AgScBaS2Se (space group Cmcm)
functional: PBEsol
volume: 23.0 Å³/atom

ordered Zn0.25Cd0.5Hg0.25Se (space group Cm)
functional: sX-LDA
volume: 26.7 Å³/atom

Te2P2Se (space group C2/m)
functional: SCAN+rVV10
volume: 24.4 Å³/atom

rubidium iridium arsenide RbIr2As2 (space group I4/mmm)
functional: optB88-vdW
volume: 22.9 Å³/atom

BaB2SnO6 (space group R-3)
functional: PBEsol
volume: 12.8 Å³/atom

B4N2PAs (space group P3m1), at 12 GPa
functional: GFN1-xTB (tight binding)
volume: 8.9 Å³/atom

SrLa2ZrO6 (space group R3)
functional: HSE06
volume: 16.0 Å³/atom

zinc hafnium oxide ZnHfO3 (space group R3c)
functional: HSE06
volume: 11.6 Å³/atom

HfNb3Se6 (space group R-3)
functional: LAK
volume: 25.6 Å³/atom

lanthanum yttrium oxide LaYO4 (space group Cm)
functional: PBEsol
volume: 13.8 Å³/atom

SrNbNO2 (space group I4cm)
functional: HSE06
volume: 13.4 Å³/atom

Ga2Al2BAs5 (space group R3m)
functional: PET-OMAD-S (machine-learned potential)
volume: 21.0 Å³/atom

defect chalcopyrite In2CdTe4, at 4 GPa
functional: PET-MAD-S 1.6 (machine-learned potential)
volume: 32.1 Å³/atom
lab value: In2CdTe4 (I-4) at ambient pressure: volume = 34.10 Å³/atom (diffraction)

γ-WO3
functional: HSE06
remark: doubtful
volume: 13.8 Å³/atom
lab value: volume = 13.22 Å³/atom (diffraction)

CGeSi4 (space group P3m1)
functional: PET-OMAD-S (machine-learned potential)
volume: 16.9 Å³/atom

WNa2OCl5 (space group I4mm)
functional: HSE06
volume: 27.8 Å³/atom

barium silver bromide BaAg2Br8 (space group I422)
functional: SOGGA
volume: 30.6 Å³/atom

ZrMo2O8 (space group Pmn21), -1% uniaxial strain along [010]
functional: PBEsol
volume: 17.9 Å³/atom
lab value: unstrained ZrMo2O8 (Pmn21): volume = 17.87 Å³/atom (diffraction)

ordered In0.5Ga0.5N (space group P-4m2), at 20 GPa
functional: PET-OMat-S (machine-learned potential)
volume: 12.4 Å³/atom

ordered Cs0.5Rb0.5O (space group C2221)
functional: PBEsol
volume: 23.4 Å³/atom

ordered Sn0.4Si0.6 (space group Imm2), at 1.5 GPa
functional: r2SCAN
volume: 25.0 Å³/atom

ordered SrAg4Zn0.5Hg0.5 (space group P-6m2)
functional: PET-OMat-S (machine-learned potential)
volume: 22.7 Å³/atom

radium zinc tungsten oxide Ra2ZnWO6 (space group Fm-3m)
functional: PBEsol
volume: 13.8 Å³/atom

Mn7Al2 intermetallic (space group P-3m1)
functional: r2SCAN
remark: doubtful
volume: 13.3 Å³/atom

cesium thallium vanadium selenide Cs2TlVSe4 (space group I-42m), -0.75% uniaxial strain along [110]
functional: MACE-MPA-0+D3(BJ) (machine-learned potential)
volume: 34.0 Å³/atom

ordered Zr0.75Ti0.25TaSi (space group I4mm)
functional: r2SCAN
volume: 17.8 Å³/atom

Al2CuAsTe2 (space group I-4m2)
functional: HSE06
volume: 26.0 Å³/atom

CaNb2Ir2 intermetallic (space group I4/mmm)
functional: r2SCAN
volume: 20.6 Å³/atom

TiPt2Ga intermetallic (space group P63/mmc)
functional: r2SCAN
volume: 16.0 Å³/atom

strontium zirconium aluminum oxide Sr2ZrAlO6 (space group Fm-3m)
functional: SCAN
volume: 12.4 Å³/atom

CuAuCdSiTe4 (space group I-4)
functional: LDA
volume: 27.6 Å³/atom

Ta2Mn intermetallic (space group I4/mcm)
functional: r2SCAN+rVV10
volume: 16.0 Å³/atom